DFT results

DFT (PBEsol) run on tetragonal Ni4CuCo3 (P4/mmm) finished: volume = 10.5 A^3/atom
BEEF-vdW run on hexagonal IrCsS2 (P63/mmc) finished: hole effective mass mh* harmonically averaged over directions = 0.921 m_e, Voigt–Reuss–Hill shear modulus = 38.67 GPa, VRH Young's modulus = 96.97 GPa, second-order elastic constant C11 = 142.7 GPa, second-order elastic constant C12 = 47.28 GPa
r2SCAN+SOC run on tetragonal NbTa3Zr2N2 (P4mm), -1.6% biaxial strain in the (001) plane finished: electronic density of states near the Fermi level (within about 0.2 eV) = 0.610 states/eV per atom, strain energy = 7.849 meV per atom, mean in-plane normal stress in the tension-positive convention = -5.332 GPa
DFT (PBEsol) run on rhombohedral SnNiAu2 (R3m) finished: heat of formation = 0.00 eV/atom
DFT (PBEsol) run on cubic NbCrBa2O6 (Fm-3m), -1.6% uniaxial strain along [111] (remark: not the ground state) finished: cell parameter a = 7.966 Å, ρ_calc = 6.776 g/cc, average distance from each atom to its closest neighbor = 2.151 Å, min. Ba–1NN distance = 2.794 Å, longest Ba–X distance (X = first-shell neighbor) = 2.835 Å, average Poisson strain = 0.400 %; vs experiment: unstrained NbCrBa2O6 (Fm-3m): a = 8.055 Å (powder, Rietveld refinement)
hybrid DFT (HSE06) run on SrTaH7 (P21/m), at 3 GPa finished: volume = 9.4 A^3/atom
DFT (PBEsol) run on orthorhombic Ti2MoC (Cmcm) finished: heat of formation = -0.34 eV/atom
DFT (r2SCAN) run on hexagonal In3PtPd2Ti3 (P-62m), +3.6% uniaxial strain along [0001] finished: volume = 17.8 A^3/atom